DFT results

Task: estimate the DFT (PBE) result for a neutral H interstitial in LiPdO6Cl (space group P312) (27-atom cell).
Answer: largest shift of a host atom 0.487 Å

Task: estimate the DFT (PBE) result for N(i)^{×} in B2 RuAl (calculated in a cell of 32 atoms) (remark: doubtful).
Answer: density of states within about 0.4 eV of the Fermi level 0.674 states/eV per atom

Task: estimate the DFT (PBEsol) result for the (100) face of HfSnO4 (space group Cmmm, orthorhombic) (10.2 Å slab).
Answer: theoretical smallest direct gap 1.208 eV

Task: estimate the PET-OMAD-S+D3(BJ) (machine-learned potential) result for Bi2Te3 (space group R-3m).
Answer: volume 31.6 Å³/atom
When Bi2Te3 (R-3m) is measured, the volume is 33.95 Å³/atom (diffraction).

Q: What does DFT (PBE) give for ordered AlAs0.5Sb0.5 (space group P-4m2, tetragonal)?
A: The lattice constant a is 4.236 Å and the lattice constant c is 11.93 Å.

Task: estimate the DFT (PBEsol) result for ordered Sn0.25Si0.5Ge0.25O2 (space group C2, monoclinic).
Answer: formation energy -2.19 eV/atom

Task: estimate the DFT (PBEsol) result for ordered PbMo0.5W0.5O4 (space group I-4, tetragonal).
Answer: hole mass (harmonic mean over directions) 1.366 m_e, shear modulus (Hill average) 26.06 GPa, Young's modulus (Hill average) 70.02 GPa, highest zone-centre vibration of the computed cell 895.9 cm⁻¹, energy of mixing from PbWO4 and PbMoO4 in the I41/a structure 0.192 meV/atom and Poisson's ratio (Hill average) 0.344

Task: estimate the HSE06@PBE result for a two-dimensional structure of SnSSe (space group P2_1/m, monoclinic) (number of layers: 1).
Answer: theoretical smallest direct gap 1.871 eV

Task: estimate the HSE06 hybrid DFT result for B6N3As2P (space group P31m, trigonal).
Answer: theoretical band gap 0.90 eV

Q: What does DFT (PBE) give for SrHg2Si2 (space group Imm2, orthorhombic) ((001) biaxial strain ε∥ = -1.2%, ordered-cell indexing)?
A: The density of states within about 0.4 eV of the Fermi level is 0.307 states/eV per atom.

Task: estimate the PBE+D3(BJ) result for V(Al)^{×} (site 1 of 3) in Ga4Al3As7 (space group Cm, monoclinic) (28-atom supercell, referenced to the pure elements) (remark: doubtful: it includes the strain energy of another functional's geometry).
Answer: formation energy 3.40 eV

Q: What does DFT (PBEsol) give for the (001) face of FeAs4 (space group C2/c, monoclinic) (20.7 Å slab) (remark: doubtful)?
A: The mean distance to the nearest neighbour is 2.311 Å, the distance between the film's outermost nuclei is 18.68 Å and the shortest distance between two atoms is 2.207 Å.

Task: estimate the HSE06 hybrid DFT result for the (001) face of rock-salt SnSe (15.0 Å slab).
Answer: ionization energy 4.11 eV
Experimentally, SnSe (orthorhombic (GeS-type, Pnma)) has an ionisation energy of 4.92 eV ((100) face, XPS secondary cut-off).

Task: estimate the MACE-MPA-0+D3(BJ) (machine-learned potential) result for SnPtS2Se2 (space group Pm, monoclinic).
Answer: formation energy -0.43 eV/atom

Q: What does HSE06 hybrid DFT give for B1 ZnO?
A: The theoretical band gap is 2.71 eV.
Measurements on ZnO (P63mc) find a band gap of 3.3 eV (298 K).

Q: What does DFT (PBEsol) give for SrCdF4 (space group R-3m, rhombohedral)?
A: The theoretical band gap is 4.07 eV.

Task: estimate the DFT (PBEsol) result for Ga(Al)^{×} (10-fold site) in PdGa2Al2Ge (space group R3m, rhombohedral) (24-atom supercell, referenced to the pure elements).
Answer: formation energy 0.20 eV

Q: What does r2SCAN meta-GGA give for B substituting for Si in α-quartz SiO2 (space group P3221) (16.7% B)?
A: The net spin moment of the cell is 1 μB and the largest spin moment on one atom is 0.226 μB.

Task: estimate the SevenNet-0 (machine-learned potential) result for V(N)^{×} (next to 3 Ga and 1 Si) in ZnGa6SiN8 (space group P-42m, tetragonal) (32-atom supercell, referenced to the pure elements).
Answer: formation energy 4.34 eV

Q: What does WC give for the (311) surface of Al (space group Fm-3m) (8.5 Å film)?
A: The density of states within about 0.2 eV of the Fermi level is 0.452 states/eV per atom.

Task: estimate the PET-OMat-S (machine-learned potential) result for Ti2VFe3 (space group P-3m1, trigonal).
Answer: transverse speed of sound in a polycrystal 3.249 km/s and elastic Debye temperature 466.9 K

Q: What does DFT (PBE) give for AlIn5P3As3 (space group Cm, monoclinic) (remark: doubtful: the gap is so narrow that the bands may be inverted)?
A: The mean electron effective mass is 0.03 m_e.

Task: estimate the LAK result for O(i)^{×} in ordered Mg0.5Cd0.5S (space group R-3m, rhombohedral) (28-atom supercell, referenced to the pure elements) (remark: doubtful: it includes the strain energy of another functional's geometry).
Answer: formation energy -0.76 eV

Q: What does DFT (PBEsol) give for ordered Hf0.5Zr0.5Si0.25Ge0.75O4 (space group P-4m2, tetragonal)?
A: The formation energy is -2.84 eV/atom.